Simulation summary

[DFT (PBEsol)] cubic perovskite BaMoO3 (space group Pm-3m): ΔEf = -2.5 eV/atom; vs lab value: formation enthalpy = -1234 kJ/mol, or -2.558 eV/atom
[PW91] WMoTe4, sheet, -0.8% biaxial strain in its plane: electron effective mass m* = 0.47 m₀
[PBE+D3] cubic CeO₂, +1.5% biaxial strain in the (111) plane, other dimensions held: strain-induced change in total energy = 6.957 meV atom⁻¹, half-trace of the in-plane stress tensor (compression negative) = 5.261 GPa
[DFT (r2SCAN)] ZnTe (space group F-43m): average volume per atom = 29 Å3/atom; vs lab value: volume = 28.22 Å³/atom (diffraction)
[SevenNet-0 (machine-learned potential)] Mg6O4SeS (space group P-3m1): average volume per atom = 13 Å3/atom
[DFT (PBE)] γ-CuI, at 4 GPa: lattice parameter along the a axis = 5.915 Å, ρ = 6.113 g/cm3, average nearest-neighbour interatomic distance = 2.561 Å, shortest I–neighbor distance in the first coordination shell = 2.561 Å, maximum distance from I to its first-shell neighbors = 2.561 Å, (V − V0)/V0 = -7.906 %; vs lab value: CuI (F-43m) at ambient pressure: a = 6.05 Å; CuI (marshite, F-43m) at ambient pressure: density = 5.63 g/cm³
[MACE-MPA-0 (machine-learned potential)] HfGeO₄ (space group I4̄m2, tetragonal): Voigt–Reuss–Hill shear modulus = 62.73 GPa, VRH Young's modulus = 167.3 GPa, C11 = 279.1 GPa, C12 = 93.26 GPa, C13 = 128.4 GPa, C33 = 254.1 GPa
[DFT (PBE)] Sn₃SiGe₄ (space group P3m1, trigonal), -1.5% biaxial strain in the (11-20) plane, other dimensions held (remark: without LO-TO splitting): highest Γ-point phonon frequency = 356 cm^-1
[DFT (PBE)] SnSb (space group Pmna, orthorhombic), -2% biaxial strain in the (001) plane: half-trace of the in-plane stress tensor (compression negative) = -1.417 GPa
[DFT (PBEsol)] LaMnGa₂ (space group P4/mmm, tetragonal), -2.4% biaxial strain in the (001) plane: density of states within about 0.2 eV of the Fermi energy = 0.889 states/eV per atom, spin polarization near EF = -42.62 %, maximum site-projected spin moment = 3.052 Bohr magnetons, strain-induced change in total energy = 5.543 meV atom⁻¹, half-trace of the in-plane stress tensor (compression negative) = -1.299 GPa
[DFT (r2SCAN)] rutile-type CaCl₂: electron effective mass m* = 0.90 m₀
[DFT (PBE)] TaNbSe5 (space group Pm): ΔEf = -0.5 eV/atom
[DFT (r2SCAN)] Cu₅Pt₃ (space group P6̄m2, hexagonal): ΔEf = 0.0 eV/atom
[vdW-DF-cx] fcc Ir: K0 = 382 GPa; vs lab value: bulk modulus = 341 GPa (fcc, 300 K, neon pressure medium, to 70 GPa, XRD compression)
[AM05] AgAlS2 (space group P3m1), +2% uniaxial strain along [1-100]: strain-induced change in total energy = 2.157 meV atom⁻¹, tension-positive uniaxial stress = 1.922 GPa
[PET-OMat-S (machine-learned potential)] HfVSi₂ (space group Pmn2₁, orthorhombic) (remark: without LO-TO splitting): highest Γ-point phonon frequency = 436 cm^-1
[DFT (LDA)] BaWSb₂ (space group I4/mmm, tetragonal), on the lattice of BaCrSb2 (remark: doubtful): density of states within about 0.2 eV of the Fermi energy = 0.431 states/eV per atom
[DFT (PBEsol)] fluorite CdF₂ (space group Fm3̄m, cubic): energy relative to the P6222 phase = -273.9 meV atom⁻¹
[DFT (PBE)] LaYO₃ (space group P3m1, trigonal), -1.5% uniaxial strain along [1-100]: lattice parameter along the a axis = 3.786 Å, c lattice constant = 6.067 Å, ρ = 5.999 g/cm3, average nearest-neighbour interatomic distance = 2.326 Å, shortest Y–neighbor distance in the first coordination shell = 2.233 Å, maximum distance from Y to its first-shell neighbors = 2.248 Å
[DFT (PBEsol)] monoclinic GaAlO₃, -3% biaxial strain in the (001) plane: electron effective mass m* = 0.32 m₀
[DFT (LDA)] AlB2-type ScB2 (space group P6/mmm): average volume per atom = 10 Å3/atom; vs lab value: volume = 10.08 Å³/atom (diffraction)
[DFT (PBE)] PtPdAu₆ (space group P4/mmm, tetragonal): density of states within about 0.2 eV of the Fermi energy = 0.430 states/eV per atom
[DFT (PBE)] InGaN₂ (space group I4̄2d, tetragonal): energy relative to the P6̄m2 phase = -281.6 meV atom⁻¹
[DFT (PBEsol)] MoCrB₈ (space group C2/m, monoclinic): lattice parameter along the a axis = 7.427 Å, length of lattice vector b = 2.889 Å, c lattice constant = 7.402 Å, ρ = 4.956 g/cm3, average nearest-neighbour interatomic distance = 1.826 Å, cell angle beta (conventional cell) = 98.49 deg
[PBE+U] ZrNbMo2 (space group P2/m) (remark: doubtful): mean Fermi velocity ⟨vF⟩ = 4.437 10⁵ m/s
[LDA (VWN)] CdCl2-type CoCl₂, +1.6% uniaxial strain along [11-20]: maximum site-projected spin moment = 2.484 Bohr magnetons; vs lab value: unstrained CoCl2 (R-3m): ordered moment = 3 μB (for Co, neutron diffraction)
[DFT (PBEsol)] TaNbCo₄ (space group P6̄m2, hexagonal): lattice parameter along the a axis = 4.697 Å, c lattice constant = 7.654 Å, ρ = 11.57 g/cm3, average nearest-neighbour interatomic distance = 2.471 Å, shortest Ta–neighbor distance in the first coordination shell = 2.742 Å, maximum distance from Ta to its first-shell neighbors = 2.891 Å
[PBE+D3(BJ)] TiMoS₃Se (space group P3m1, trigonal), -1.5% uniaxial strain along [11-20]: lattice parameter along the a axis = 3.248 Å, c lattice constant = 12.11 Å, ρ = 4.836 g/cm3, average nearest-neighbour interatomic distance = 2.420 Å, shortest Se–neighbor distance in the first coordination shell = 2.538 Å, maximum distance from Se to its first-shell neighbors = 2.549 Å
[revPBE] orthorhombic PtSi (space group Pnma): density of states within about 0.2 eV of the Fermi energy = 0.245 states/eV per atom
[DFT (PBEsol)] Zr2SiN4 (space group Fd-3m): Voigt-Reuss-Hill Poisson ratio ν_VRH = 0.271, aggregate compressional wave velocity VP = 8.716 km/s, vt (polycrystal) = 4.887 km/s, Debye temperature (elastic) = 713.4 K
[DFT (LDA)] dwornikite (H₂NiSO₅), -1% uniaxial strain along [001]: magnetic moment per atom = 0.2 μB/atom
[GFN1-xTB (tight binding)] SnSi₄Ge₅ (space group R3m, rhombohedral), -0.8% uniaxial strain along [0001]: average volume per atom = 24 Å3/atom